Computed values

calcium magnesium silicide (CaMgSi) (space group Pnma, orthorhombic) by revPBE0 -> calculated E_g 0.93 eV; vs measured: band gap = 0.26 eV (photoemission)
Ba2Ir2CuRhB4 (space group C222) by PET-OMat-S (machine-learned potential) -> formation energy per atom -0.32 eV atom⁻¹
HfCr2SiC4 (space group P3m1, trigonal) by MACE-MPA-0 (machine-learned potential) (remark: without LO-TO splitting) -> highest Γ-point phonon frequency 604 cm-1
HfVI6 (space group C2/m, monoclinic), -0.75% (0001) biaxial strain by r2SCAN+D3(BJ) -> largest Hf–ligand distance in the first coordination shell 2.840 Å, relative change in the (0001) interplanar spacing 0.102 %
Pd2AgZn (space group P4/mmm, tetragonal) by r2SCAN+rVV10 -> volume 14.7 A^3/atom
SrPdF6 (space group Fm-3m, cubic) by HSEsol -> bulk modulus K 54 GPa
Ag5Pt (space group Cmmm, orthorhombic), fixed Rh5Pt cell by r2SCAN -> mean NN distance 2.702 Å, mean Ag-site bond distance (CN = 12) 2.703 Å
BaCu4As2 (space group Cmmm, orthorhombic) by r2SCAN+SOC -> volume 18.5 A^3/atom; vs measured: BaCu4As2 (R-3m): volume = 18.09 Å³/atom (diffraction)